Calculated properties

[r²SCAN0] Cs₂NaErF₆ double perovskite: E_form = -3.70 eV atom⁻¹
[PBEsol, at 300 K with vibrations] monoclinic lithium metaborate: PBEsol volume at room temperature including vibrational effects = 9.62 Å³ per atom; vs measured: volume 9.26 Å³/atom (diffraction)
[r²SCANh] Ra₂AcBiO₆ (radium actinium bismuth oxide) (R3, no. 146): E_form = -2.38 eV atom⁻¹
[DD-r²SCANH] Be(BF₄)₂ (beryllium tetrafluoroborate) (Cc, no. 9): difference between the lowest direct and fundamental band gaps (E_dir − Eg) in DD-r2SCANH = 0.03 eV
[an optimally tuned hybrid with spin-orbit coupling] KTlS₂ (potassium thallium sulfide) (I4/mcm, no. 140): calculated band-gap energy = 2.85 eV
[r²SCAN] GdMnAu2 (R-3m): mass per unit volume = 11.98 g/cm^3, energy of cohesion = 4.14 eV atom⁻¹, density of states at the Fermi level = 0.514 per eV per atom
[r²SCAN] BaCaSn intermetallic (F4̄3m, no. 216): E_form = -0.70 eV atom⁻¹
[r²SCAN] Ba3Bi5O12 (P1): E_form = -1.76 eV atom⁻¹
[HSE] LaTaON2 (Ima2): calculated band-gap energy = 2.14 eV; vs measured: LaTaON2 (phase not stated): optical gap 2.0 eV (powder, diffuse reflectance onset)
[r²SCAN] AgZnVO₄ (silver zinc vanadium oxide) (I4̄, no. 82): magnetic moment = 0.00 Bohr magnetons per atom
[r²SCAN] CsLiTe₂ (cesium lithium telluride) (I4/mcm, no. 140): magnetic moment = 0.00 Bohr magnetons per atom
[r²SCAN+rVV10] Cs2HBr (P4/mmm): mass per unit volume = 4.31 g/cm^3, energy above the convex hull of competing phases = 28 meV per atom, energy of cohesion = 2.50 eV atom⁻¹
[GGA-PBE] Ti2Al5Si (P-4m2): modulus of rigidity = 95 GPa, elastic modulus = 221 GPa
[r²SCAN with spin-orbit coupling] Tl₂PtS₂ (thallium platinum sulfide) (Pbam, no. 55): energy gap from the r2SCAN meta-GGA with spin-orbit interaction = 0.00 eV
[r²SCAN+rVV10] BeP2O6 (Fdd2): V/N = 15.8 Å³ per atom; vs measured: BeP2O6 (P21/c): volume 11.51 Å³/atom (diffraction)
[HSEsol] Cs₇TlI₈ (cesium thallium iodide) (Fm3̄m, no. 225), non-spin-polarized: calculated band-gap energy = 4.64 eV